DFT results

According to r²SCAN, monoclinic Fe9Ge (C2/m) has a DOS within ~0.2 eV of EF of 0.387 states/eV per atom, a spin polarisation of the electronic states near the Fermi level of -5.54 % and a maximum local spin moment of 2.581 μ_B.

At the evGW0@r2SCAN level, tetragonal Bi4Pt4Ti3 (I-42m) ((100)-plane biaxial strain: -1%) shows a calculated lowest direct band-gap energy E_dir of 1.092 eV.

According to PBE0, HgGa2SSe3 (P1) has a calculated lowest direct band-gap energy E_dir of 2.639 eV.

According to GGA-PBEsol, monoclinic IrHf5 (C2/m) has a DOS within ~0.2 eV of EF of 1.089 states/eV per atom, a polycrystalline shear modulus in the Voigt-Reuss-Hill approximation of 59.01 GPa, an E_VRH of 153.2 GPa, a Voigt-Reuss-Hill Poisson ratio ν_VRH of 0.298, a polycrystalline P-wave velocity of 3.685 km/s and a transverse wave speed cT in a polycrystalline solid of 1.976 km/s.

According to LDA, tetragonal Al5Pt4Ir (P4/mmm) (lattice parameters set to IrCo4Al5 values) has a DOS within ~0.2 eV of EF of 0.318 states/eV per atom.

According to HSE, monoclinic Al2In3Sb3As2 (Cm) (P = 1.5 GPa) has a calculated Eg of 0.96 eV.

At the TPSS level, trigonal Al2TiBa3O9 (P-3m1) (lattice parameters set to Sr3TiAl2O9 values) shows a calculated Eg of 0.00 eV.

At the r²SCAN level, monoclinic Sn2TiIn3O6 (C2/m) (C2/m ordering, 67% unlike pairs) shows a DOS within ~0.4 eV of EF of 0.164 states/eV per atom and a maximum local spin moment of 0.635 μ_B.

At the BEEF-vdW level, Mn2Ga2Se5 (P-3m1) (remark: not the ground state; doubtful) shows a spin polarisation of the electronic states near the Fermi level of 22.39 %.

According to GGA-PBEsol, tetragonal W2BaO4 (I4_1/amd) has a DOS within ~0.4 eV of EF of 0.685 states/eV per atom.

At the r²SCAN level, cubic BiNa2Cs (Fm-3m) (remark: without LO-TO splitting) shows an ω_max(Γ) of 125 cm-1.

At the SOGGA level, hexagonal zirconium monogermanide (ZrGe) (P6_3/mmc) (initially wurtzite) (remark: doubtful) shows a mean magnitude of the group velocity on the Fermi surface of 4.545 10⁵ m/s.

According to HSEsol, hexagonal V2ScB6 (P6/mmm) (P6/mmm ordering, 42% unlike pairs) (remark: doubtful: it includes the strain energy of another functional's geometry) has a total energy with respect to the P6/mmm configuration with 50% unlike-atom pairs of -18.24 meV atom⁻¹.

At the r2SCAN+D3(BJ) level, trigonal TiHf4S5Se5 (P3m1) ((0001)-plane biaxial strain: +1%) shows a cell volume per atom of 23.5 Å³/atom.

At the GGA-PBEsol level, Cs2AgAuCl6 (I4/mmm) (+0.8% uniaxial strain along [001]) shows a lowest ω_opt(Γ) (< 0 if imaginary) of 36.61 cm-1.

At the LDA level, U2Ir2In (P4/mbm) shows a net magnetization of 0.13 μB/atom.

At the r²SCAN level, monoclinic calcium pyroniobate (Ca2Nb2O7) (C2/m) ((001)-plane biaxial strain: -1%) (remark: doubtful) shows a harmonic average of the effective mass of holes over crystal directions of 1.891 mₑ.

At the GGA-PBEsol level, trigonal CrMgRbCl6 (P312) (collinear AFM, moments changing sign from one (0001) plane to the next) shows a maximum local spin moment of 2.825 μ_B and an energy referenced to the state obtained from a ferromagnetic (FM) initial guess of -0.15 meV per Cr atom.

At the HSE level, tetragonal Au3Sr4Sb (I4/mmm) ((001)-plane biaxial strain: -1%) shows a cell volume per atom of 29.3 Å³/atom.

According to DD-r2SCANH, orthorhombic LuSeCl (Pmmn) has a calculated lowest direct band-gap energy E_dir of 3.826 eV.

According to LDA, rhombohedral InTiBr6 (R-3) has a DOS within ~0.2 eV of EF of 0.332 states/eV per atom.

According to rVV10, monoclinic C34H16 (P2_1/c) has a cell volume per atom of 9.1 Å³/atom. Experiment gives C34H16 (P21/c) a volume of 9.23 Å³/atom (100 K, diffraction).

According to GGA-PBEsol, rhombohedral AgRuF6 (R-3) (uniaxially strained by +2.4% along [0001]) has a maximum local spin moment of 1.978 μ_B, an energy relative to the unstrained structure of 0.370 meV atom⁻¹ and an applied uniaxial stress (σ > 0 for tension) of 0.405 GPa.

According to r²SCAN, monoclinic Au2La3Si4 (C2/m) has a formation enthalpy of -0.92 eV per atom.

According to LAK, 2H-CuYO2 (P6_3/mmc) (+2.4% equibiaxial strain in (10-10), other strain components zero) has a calculated Eg of 2.88 eV. As measured, unstrained CuYO2 (phase not stated) has an optical gap of 3.5 eV.

According to GGA-PBEsol, Y6FeSb2 (P-62m) has a net magnetization of 0.03 μB/atom.

According to HSE, monoclinic SnNaF2Br (P2_1/m) has a theoretical density of 4.048 g/cm^3, an average nearest-neighbour interatomic distance of 2.374 Å, a lattice constant a of 6.686 Å, a lattice constant b of 4.031 Å, a c of 8.076 Å and a cell angle beta (conventional cell) of 101.9 degrees.

At the LDA level, trigonal InBSb2 (P3m1) shows a calculated Eg of 0.00 eV.

At the vdW-DF3-opt2 level, double perovskite WCdBa2O6 shows a polycrystalline shear modulus in the Voigt-Reuss-Hill approximation of 57.94 GPa, an E_VRH of 151.4 GPa, a stiffness matrix element C11 of 215.2 GPa, a stiffness matrix element C12 of 88.51 GPa and a stiffness matrix element C44 of 54.61 GPa.

At the GGA-PBEsol level, cubic Co6Hf2C (Fm-3m) (non-spin-polarized) shows a lattice constant a of 7.391 Å, a theoretical density of 11.89 g/cm^3 and an average nearest-neighbour interatomic distance of 2.048 Å.

At the r²SCAN level, orthorhombic lanthanum cobaltite (LaCoO3) (Imma) (remark: doubtful) shows a cell volume per atom of 11.4 Å³/atom. As measured, LaCoO3 (Pm-3m) has a volume of 11.15 Å³/atom (diffraction).

At the TPSS level, orthorhombic Mg3SSe2 (Immm) (remark: doubtful) shows an electron band mass of 0.31 mₑ.